{"formula": "Bi₂FeO₆Sc", "sg": "C2/m", "xc": "DFT-PBE", "calculated electronic band gap [eV]": 0.00}
{"formula": "body-centered tetragonal zinc oxide", "xc": "DFT-PBE", "lowest Γ-point phonon frequency excluding acoustic modes (imaginary reported as negative) [cm⁻¹]": 54.36}
{"formula": "Al₂O₃ (aluminum oxide)", "sg": "R3m", "case": "-1.2% uniaxial strain along [0001]", "xc": "HSE06@PBE", "calculated electronic band gap [eV]": 6.02, "measured": "unstrained Al2O3 (R-3c): band gap = 8.8 eV"}
{"formula": "Ge₂HfO₈Ti", "sg": "C2/m", "xc": "DFT-r2SCAN", "average volume per atom [Å^3/atom]": 10.4}
{"formula": "ClGa₂P", "sg": "R3m", "xc": "GW (G0W0@PBEsol)", "calculated electronic band gap [eV]": 2.27}
{"formula": "PdS₄Zr", "sg": "P2/m", "case": "-1.2% biaxial strain in the (100) plane", "xc": "rVV10", "remark": "without LO-TO splitting", "highest phonon wavenumber at q = 0 (without LO–TO splitting) [cm⁻¹]": 326}
{"formula": "As₂LaRu₃", "sg": "P6/mmm", "case": "-0.8% biaxial strain in the (0001) plane", "xc": "DFT-PBEsol", "remark": "doubtful", "energy relative to the unstrained structure [meV per atom]": 1.759}
{"formula": "GeSSe", "sg": "P3m1", "xc": "DFT (LDA)", "stiffness matrix element C44 [GPa]": 11.63}
{"formula": "CoPd", "sg": "R-3m", "case": "-0.75% biaxial strain in the (10-10) plane", "xc": "WC", "DOS near E_F (about ±0.2 eV) [states/eV per atom]": 1.093, "Fermi-surface average of v_F [10⁵ m/s]": 3.528, "spin polarisation in the vicinity of the Fermi level [%]": -74.72, "maximum site-projected spin moment [Bohr magnetons]": 1.920, "measured": "unstrained CoPd (alloy, Fm-3m): ordered moment = 2 μB (for Co, neutron diffuse scattering)"}
{"formula": "Au₄LaO₈Rb", "sg": "I-4", "case": "-3.6% biaxial strain in the (001) plane", "xc": "HSE06@PBE", "calculated minimum direct band gap [eV]": 3.084}
{"formula": "Si₄TaTi", "sg": "F222", "case": "+4.5% uniaxial strain along [100], other dimensions held", "xc": "PET-OMat-S (machine-learned potential)", "energy relative to the unstrained structure [meV per atom]": 26.59, "σ (uniaxial, tension positive) [GPa]": 12.25}
{"formula": "N₂OSiTi", "sg": "Cc", "case": "+1.2% biaxial strain in the (010) plane", "xc": "DFT-PBEsol", "energy relative to the unstrained structure [meV per atom]": 1.967, "average in-plane stress (tensile positive) [GPa]": 2.118}